Computed values

Formula & Space group & Case & Theory & Remark & Result & experiment \\
\hline
Mg3GeS4 & I-42m & - & TM & - & harmonic mean of the directional hole effective masses 0.899 mₑ & - \\
famatinite-type Cu$_{3}$AsSe$_{4}$ & - & under uniaxial strain of -0.8% in the [001] direction & HISS & - & volume 21.4 Å³ per atom & - \\
ZnMg$_{2}$O$_{3}$ & Cc & (001) in-plane biaxial strain of +2.4%, no out-of-plane cell relaxation & rigid-ion Morse (force field) & - & strain energy E$_{s}$ 12.23 meV per atom; ⟨σ$_{∥}$⟩ (tension positive) 6.474 GPa & - \\
zirconium dioxide & P4$_{2}$/nmc & under uniaxial strain of +3% in the [100] direction & r²SCAN & - & volume 11.4 Å³ per atom & unstrained ZrO2 (P42/nmc): volume = 11.16 Å³/atom (diffraction) \\
Al$_{6}$Cu$_{5}$Co & C2/m & - & GGA-PBEsol & - & average distance d$_{avg}$ from Co to the 8 nearest atoms 2.511 angstrom; average distance d$_{avg}$ from Cu to the 8 nearest atoms 2.541 angstrom & - \\
SbTe$_{2}$ & C2/m & - & HSE & - & calculated band gap 0.00 eV & - \\
AuPtBa$_{2}$ & Amm2 & at a pressure of 3 GPa & N12 & - & volume 29.0 Å³ per atom & - \\
In$_{3}$Pd$_{2}$Au & P4/mmm & - & PET-MAD-S 1.6 (machine-learned potential) & - & volume 18.3 Å³ per atom & - \\
BaRbSb & P6$_{3}$/mmc & - & AM05 & - & volume 40.8 Å³ per atom & - \\
CaAg3Zn2 & Cmmm & - & HSEsol+SOC & - & DOS near E$_{F}$ (about ±0.2 eV) 0.400 states/eV per atom & - \\
rock-salt YN & Fm-3m & - & HISS & - & volume 14.5 Å³ per atom & volume = 14.65 Å³/atom (diffraction) \\
SrPdO3 & P6322 & - & SevenNet-0 (machine-learned potential) & - & volume 15.8 Å³ per atom & - \\
PtNiLa$_{2}$Si$_{2}$ & Pc & - & r2SCAN+rVV10 & - & DOS near E$_{F}$ (about ±0.4 eV) 0.664 states/eV per atom; ΔH$_{mix}$ relative to LaNiSi (I41md) and LaPtSi (I41md) -0.067 meV per atom & - \\
B19 RhMo & Pmma & under uniaxial strain of -1.2% in the [010] direction & HISS & without LO-TO splitting & maximum zone-center phonon frequency (no LO-TO splitting) 231 cm⁻¹ & - \\
NaHF & C2/m & - & PET-MAD-S 1.6 (machine-learned potential) & - & volume 12.5 Å³ per atom & - \\
ordered Sc$_{0.875}$In$_{0.125}$N & Cmmm & - & r²SCAN & without LO-TO splitting & maximum zone-center phonon frequency (no LO-TO splitting) 643 cm⁻¹ & - \\